| Formula | Space group | System | experimental value | Method | Remark | Result |
|---|---|---|---|---|---|---|
| Cu₂ZnO₄ | I4₁/a | - | - | r²SCAN | - | calculated band gap 0.9 eV |
| Mn2CoAl | P42/mnm | (210) surface | - | r²SCAN | - | E_surf 2.0 J m⁻² |
| Ga₂SnVO₄ | C2/m | - | - | r²SCAN+U+rVV10 | - | ΔEf -1.8 eV per atom |
| Hf₃O₅(O₂) | Immm | - | - | r²SCAN+rVV10 | - | ΔEf -3.1 eV per atom |
| MnSnVO₆ | Pca2₁ | - | - | r²SCAN+U+rVV10 | the magnetic order is undecided | largest site-resolved magnetic moment 3.17 μB; volume magnetization μ0M 0.49 T; energy change from FM to the most stable non-FM ordering 0.0 meV per magnetic atom |
| perovskite CaSnO₃ | - | - | volume = 12.42 Å³/atom (diffraction) | r²SCAN | - | V/N 12 Å3/atom |
| BaSrAu2As2 | Pnnm | (201) surface | - | r²SCAN+rVV10 | - | E_surf 0.8 J m⁻² |
| Gd₂Zn₂O₅ | Pca2₁ | - | - | r²SCAN | - | V/N 13 Å3/atom |
| Ca₄Zn₂NiO₂S₅ | C2/m | - | - | r²SCAN | the magnetic order is undecided | magnetic moment per atom 0.0 Bohr magnetons per atom |
| BaSr₂MnPHF₄ | R3m | - | - | r²SCAN | - | V/N 18 Å3/atom |
| ZrTi₂Nb | P6/mmm | - | - | r²SCAN | - | incompressibility 104 GPa |
| Li₂MnRh₂O₅ | P3m1 | - | - | r²SCAN+U | - | shear modulus 43 GPa; Young modulus 116 GPa |